Calculated properties

DFT-HSE06 gives orthorhombic ordered In0.25Ga0.5Al0.25Sb (Amm2, No. 38) a calculated lowest direct band-gap energy E_dir of 0.739 eV and a hole effective mass (harmonic mean over directions) of 0.106 m_e.
PET-OMAD-S (machine-learned potential) predicts that MgCdHgSe3 (Cm) (remark: without LO-TO splitting) has a highest phonon wavenumber at q = 0 (without LO–TO splitting) of 273 cm^-1.
DFT-PBEsol predicts that orthorhombic Cd2ZnSeTe2 (Imm2, No. 44) has a volume of 29.9 Å3/atom.
DFT-PBEsol gives Ga2AsN (Pmc21) an average DOS within approximately ±0.4 eV of the Fermi level of 0.068 states/eV per atom and a mixing energy relative to GaN and GaAs in the P63mc structure of 217.4 meV/atom.
DFT-r2SCAN gives orthorhombic TaNi5 (Cmmm, No. 65) (-1.5% biaxial strain in the (001) plane) a volume of 11.3 Å3/atom.
DFT-PBEsol gives orthorhombic Ca3Pd2 (Immm, No. 71) an enthalpy of formation of -0.54 eV atom⁻¹.
OFR2 gives BaSrLaHfO6 (Cm) (remark: doubtful: the cell and its end members may not have kept one structure) a mixing energy relative to Ba2LaHfO6 and Sr2LaHfO6 in the C2/m structure of 3.722 meV/atom.
DFT-r2SCAN predicts that double perovskite Ba2CdWO6 (remark: without LO-TO splitting) has a highest phonon wavenumber at q = 0 (without LO–TO splitting) of 842 cm^-1. In experiments on it, the highest zone-centre phonon is 845 cm⁻¹ (powder, Raman).
DFT-HSE06 gives tetragonal Nb3Ru4Ag (I4/mmm, No. 139) (on the lattice of Nb3Ru4Cu) an average DOS within approximately ±0.2 eV of the Fermi level of 0.185 states/eV per atom.
DFT-r2SCAN gives Mn2Mo (Fmmm) (remark: doubtful) a magnetization M of 1.66 μB per atom.
DFT-PBEsol gives tetragonal CaAu2GaAl (I-4m2, No. 119) an average DOS within approximately ±0.2 eV of the Fermi level of 0.464 states/eV per atom, a G_VRH of 16.51 GPa, a polycrystalline Young's modulus (Hill) of 46.50 GPa, a c11 of 84.87 GPa, a c12 of 77.97 GPa and a c13 of 83.58 GPa.
r2SCAN+D3(BJ) predicts that tetragonal Ti8CuAgZn2 (I4/mmm, No. 139) has a volume of 15.8 Å3/atom.